First-principles data

According to PBE, MnFeNi6 in P4/mmm has a formation energy of -0.11 eV per atom.
At the r2SCAN+D3(BJ) level, Ag3 Au1 In2 in P6̄m2 (biaxially strained by +1.2% in the (0001) plane) shows a density of states within about 0.2 eV of the Fermi level of 0.212 states/eV per atom.
According to HSEsol, Hf1 O5 W1 in I4mm (at p = 20 GPa) has a calculated smallest direct gap of 2.809 eV.
At the PBE level, Mo1 N2 Ti1 in P6̄m2 (under uniaxial strain of +2.4% in the [11̄00] direction) shows a lattice constant a of 2.941 Å, a lattice constant c of 5.380 Å, a density of 7.193 g/cm³, a mean distance to the nearest neighbour of 2.143 Å, a shortest distance from N to its first shell of neighbours of 2.137 Å and a longest distance from N to its first shell of neighbours of 2.172 Å.
At the LDA (VWN) level, Co1 H3 Zr1 in Cmcm (FM state) shows a density of states within about 0.2 eV of the Fermi level of 0.508 states/eV per atom.
According to SCAN, a two-dimensional (2D) nanosheet of Mo2 S3 Se1 (uniaxial strain of +0.75% parallel to the shortest primitive vector) (remark: doubtful) has an electron affinity of 4.19 eV.
According to PBEsol, C1 Fe1 V1 in P3m1 (at p = 8 GPa) has a change in volume of -3.149 %.
At the PBEsol level, a two-dimensional (2D) nanosheet of Pb1 Se1 (remark: without LO-TO splitting) shows a highest zone-center phonon of 171 cm⁻¹.
At the MACE-MPA-0 (machine-learned potential) level, Na2 Nb1 O6 Ta1 in R3̄ (remark: without LO-TO splitting) shows a highest zone-center phonon of 908 cm⁻¹.
According to PET-OMat-S+D3(BJ) (machine-learned potential), a sheet of Bi2Te3 (+0.5% biaxial strain in its plane) has an energy relative to the unstrained cell of 0.307 meV/atom and a mean in-plane stress, positive in tension of 0.297 N/m.
According to PBE, Ba1 Nb2 O6 Sr1 in Fm3̄m (biaxially strained by +1.5% in the (001) plane) has a calculated band gap of 0.00 eV.
At the SCAN level, wurtzite MgTe (biaxially strained by -2% in the (112̄0) plane) shows a volume of 32.9 Å³ per atom. In experiments on unstrained MgTe (P63mc), the volume is 32.42 Å³/atom (diffraction).
According to PBEsol, Mg3 O5 Zn2 in R3̄m (ε = +3% along [0001], all other strain components zero) has a mean distance to the nearest neighbour of 2.130 Å, a shortest distance from Mg to its first shell of neighbours of 2.120 Å and a longest distance from Mg to its first shell of neighbours of 2.136 Å.
According to LDA, In1 Mg3 in Pm3̄m (in the Ag₃In lattice) has a density of states within about 0.2 eV of the Fermi level of 0.350 states/eV per atom and a mean Fermi velocity of 10.03 10⁵ m/s.
According to PBE, Hg1 S2 Sb1 in R3̄m has a lattice constant a of 4.020 Å, a lattice constant c of 20.49 Å, a density of 6.716 g/cm³ and a mean distance to the nearest neighbour of 2.836 Å.
According to LDA, Hf1 N4 Nb2 Ta1 in P2/m (at p = 2.5 GPa) has a longest distance from N to its first shell of neighbours of 2.212 Å and a change in volume of -0.719 %.